formula, symmetry, system, method, remark, result, measured
ordered Zr0.5Ti0.5Cu, "P4mm, #99", -0.5% biaxial strain in the (001) plane, GGA-PBEsol, -, unit-cell parameter a 4.367 Å; cell parameter along the c axis 9.691 Å; ρ 7.174 g/cm^3; mean NN distance 2.663 Å; distance from copper to the closest atom in its first coordination shell 2.577 Å; longest Cu bond length in the first coordination shell 3.286 Å, -
Ni2PdSn, Fm-3m, -, GGA-PBEsol, -, average DOS within approximately ±0.2 eV of the Fermi level 0.592 states/eV per atom; mean Fermi velocity ⟨v_F⟩ 5.660 10⁵ m/s, -
VGe3, "Pm-3n, #223", +1.6% uniaxial strain along [111], SCAN, -, average DOS within approximately ±0.2 eV of the Fermi level 0.516 states/eV per atom; spin polarization ratio near the Fermi energy -6.07 %; maximum spin magnetic moment on a single atom 1.844 Bohr magnetons, -
antifluorite K2Se, -, -, WC, -, average volume per atom 36.3 Å3/atom, volume 37.69 Å³/atom (diffraction)
ZrMo2 Laves phase, -, -1.6% uniaxial strain along [110], r2SCAN+rVV10, -, average DOS within approximately ±0.2 eV of the Fermi level 0.508 states/eV per atom, -
SrAl2SnO6, "R32, #155", -, GGA-PBE, -, unit-cell parameter a 5.317 Å; cell parameter along the c axis 13.20 Å; ρ 5.493 g/cm^3; mean NN distance 1.983 Å, -
PbGa2O4, "Cc, #9", "+1.5% biaxial strain in the (001) plane, other dimensions held", LDA, -, strain-induced change in total energy 3.541 meV per atom; average in-plane stress (tensile positive) 2.483 GPa, -
Nb2Mo3, "C2/m, #12", +2% uniaxial strain along [100], MACE-MPA-0 (machine-learned potential), -, strain-induced change in total energy 2.957 meV per atom; uniaxial tensile stress (negative in compression) 2.773 GPa, -
TlFe3O6, "P2/c, #13", -, PBE+U, -, maximum spin magnetic moment on a single atom 4.270 Bohr magnetons, -
Sc2GaAlO6, R3, -, GGA-PBEsol, doubtful: it includes the strain energy of another functional's geometry, enthalpy of formation -3.03 eV per atom, -
ordered LiGa0.5Al0.5Ge, "R3m, #160", -, GGA-PBEsol, -, stiffness matrix element C44 46.48 GPa; Voigt-Reuss-Hill Poisson ratio ν_VRH 0.170; longitudinal wave velocity of the polycrystalline aggregate 5.599 km/s; transverse elastic wave velocity in the polycrystal 3.532 km/s; Debye temperature from elastic constants 442.4 K, -
HfZrO4, Pc, -1.5% biaxial strain in the (001) plane, GGA-PBE, -, average volume per atom 11.3 Å3/atom, -